Computed values

crystal & symmetry & system & functional & result & lab value \\
\hline
scandium zinc indium oxide ScZnInO4 & R3m, #160 & +3% biaxial strain in (0001), no Poisson relaxation & PBEsol & total (electronic + ionic) dielectric constant 15.5 & - \\
rock salt ZrN & Fm-3m, #225 & - & LDA & elastic tensor component C44 125.4 GPa; Poisson's ratio from the Hill-averaged bulk and shear moduli 0.255; polycrystalline longitudinal sound velocity 8.198 km/s; transverse acoustic velocity vT in polycrystalline form 4.705 km/s; Debye temperature from elastic wave velocities 687.6 K & C44 138 GPa (rock salt), Poisson's ratio 0.26, Debye temperature 515 K (calorimetric, heat capacity) \\
ordered PtGe0.5Si0.5 & Pmc21, #26 & -0.75% uniaxial deformation along [010] & PBEsol & electronic DOS in a window of about ±0.4 eV centered on the Fermi energy 0.256 states/eV per atom; energy relative to the unstrained structure 0.521 meV atom⁻¹; uniaxial normal stress (compression negative) -1.243 GPa & - \\
titanium telluride TiTe2 & - & ultrathin sheet & WC & lowest optical-branch frequency at the BZ center (negative for an imaginary mode) 92.83 cm-1 & - \\